When Au4SnSb in P4mm is calculated with GGA-PBEsol, the volume is 20.3 Å^3/atom. In experiments on Ga2O3 (C2/m), the volume is 10.44 Å³/atom (273 K, diffraction). We ran r²SCAN on CaIrO3-type Ga2O3 in Cmcm and found that its volume is 9.3 Å^3/atom. When Ba3GeAlSn2 in #44 is calculated with GGA-PBEsol, the volume is 33.5 Å^3/atom. When LiRuS3 in R-3 is calculated with GGA-PBEsol, the volume is 16.5 Å^3/atom. We ran SG4 on L21 Fe2TiGe and found that its volume is 11.7 Å^3/atom. When Sn2Cu2AuNi3 in #38 (+3% uniaxial deformation along [001]) is calculated with SevenNet-l3i5 (machine-learned potential), the volume is 14.7 Å^3/atom. Experiment gives unstrained LuTaO4 (P2/c) a volume of 11.92 Å³/atom (diffraction). When M'-LuTaO4 in P2/c (+1% biaxial strain in the (100) plane) is calculated with r²SCAN, the volume is 12.1 Å^3/atom. When Mn2PtPdNi2 in P4/mmm (at 4 GPa) is calculated with LDA, the volume is 12.1 Å^3/atom. We ran rev-vdW-DF2 on In4TeSeS2 in #1 (Cm site ordering, fraction of unlike pairs = 50%) and found that its volume is 30.1 Å^3/atom. When Sc2BaTe4O12 in #2 is calculated with GGA-PBEsol, the volume is 16.5 Å^3/atom. When Ca2CrSbO6 in C2/m (spins parallel) is calculated with GGA-PBEsol, the volume is 11.5 Å^3/atom. When GaAlIn2Ti2Hf2 in #25 is calculated with HSE, the volume is 18.7 Å^3/atom. We ran GGA-PBEsol on AgGdSe2 in #109 (1.5 GPa) and found that its volume is 23.0 Å^3/atom. When Ga3Ru7 in #12 is calculated with r²SCAN, the volume is 13.7 Å^3/atom. When Sn4Zr4TiHf in #83 is calculated with HSE, the volume is 22.0 Å^3/atom. We ran r2SCAN+D3(BJ) on Ta2SiSeTe in #156 (+1% uniaxial deformation along [1-100]) and found that its volume is 21.7 Å^3/atom. When Al2CuAgTe4 in #82 is calculated with SG4, the volume is 28.2 Å^3/atom. We ran PET-OMat-S (machine-learned potential) on Co8Mo3Ti in #156 and found that its volume is 12.1 Å^3/atom. When AgTi2 in #139 (+1.5% uniaxial deformation along [100]) is calculated with WC, the volume is 16.8 Å^3/atom. We ran MACE-MPA-0 (machine-learned potential) on AgCrZr2 in #123 (remark: doubtful: it relaxed to a cell whose proportions differ from the given one's by over 8%) and found that its volume is 18.8 Å^3/atom. When SnCo2Pd5 in #139 is calculated with GGA-PBEsol, the volume is 14.2 Å^3/atom. Experimentally, C10H4Cl5NO2S (P-1) has a volume of 15.86 Å³/atom (294 K, diffraction). We ran rVV10 on C10H4Cl5NO2S in P-1 and found that its volume is 14.8 Å^3/atom. When PbRhHf in #62 is calculated with r2SCAN+rVV10, the volume is 19.9 Å^3/atom. When MgZn3Hg2Te6 in C2 (+1.6% biaxial strain in the (001) plane) is calculated with GGA-PBEsol, the volume is 31.2 Å^3/atom. We ran HSE on In6P4SbAs in C222 and found that its volume is 27.6 Å^3/atom. When Co5Ga in Cmmm (no spin) is calculated with GGA-PBEsol, the volume is 10.4 Å^3/atom. When C2H6Br5SeTa in #36 is calculated with r2SCAN+rVV10, the volume is 19.6 Å^3/atom. As measured, Mg3BN3 (P63/mmc) has a volume of 12.46 Å³/atom (diffraction). We ran LDA on magnesium boronitride in #123 and found that its volume is 10.3 Å^3/atom. When Au2Ag2Ga in C2/c is calculated with SevenNet-l3i5 (machine-learned potential), the volume is 17.8 Å^3/atom. When Cd8RhU2 in #123 is calculated with r²SCAN, the volume is 22.7 Å^3/atom. In experiments on C5H5Br5 (P21/c) at ambient pressure, the volume is 16.50 Å³/atom (150 K, diffraction). When C5H5Br5 in #14 (8 GPa) is calculated with rVV10, the volume is 12.7 Å^3/atom. As measured, MgO (Fm-3m) has a volume of 9.31 Å³/atom (296 K, diffraction). We ran rigid-ion Morse (force field) on magnesia in #87 and found that its volume is 14.5 Å^3/atom.